Calculated properties

Formula  Symmetry  Case  Method  Bulk modulus B [GPa]  experiment
MnP-type iridium monosilicide  Pnma, No. 62  -  GGA-PBEsol  234  -
L12 Pd3Fe  Pm-3m, No. 221  -  r²SCAN  187  bulk modulus = 188 GPa (atomically ordered cubic (Cu3Au type), single crystal, high-pressure single-crystal neutron diffraction)
wurtzite LiBr  P63mc  -  r²SCAN  21  LiBr (Fm-3m): bulk modulus = 23.8 GPa
Ga2Ni3Ca  P6_3/mmc, No. 194  -  r²SCAN  89  -
Pb2TeSe  R-3m  -  r²SCAN  46  -
Al3InN4  Cm, No. 8  -  r²SCAN  189  -
HgTl2GeTe4  I-42m, No. 121  -  r2SCAN+rVV10  27  -
eta2-AlCu  C2/m, No. 12  -  r²SCAN  127  -
Co12NdB6  R-3m, No. 166  -  r²SCAN  214  -
HoTi2Ga4  I4/mmm  no spin  r²SCAN  107  -
strontium pyrotantalate  P2_1/c, No. 14  -  r²SCAN  125  -
tetragonal SnRhMn2  -  -  r²SCAN  125  -
Mn2VO7P  Cm, No. 8  -  r2SCAN+U  93  -
zircon scandium vanadate  -  -  r²SCAN  165  bulk modulus = 178 GPa (zircon, 300 K, high-pressure powder XRD)
MgZn2P2  P-3m1  -  r²SCAN  80  -
InSbS4  I-4, No. 82  -  r²SCAN  14  -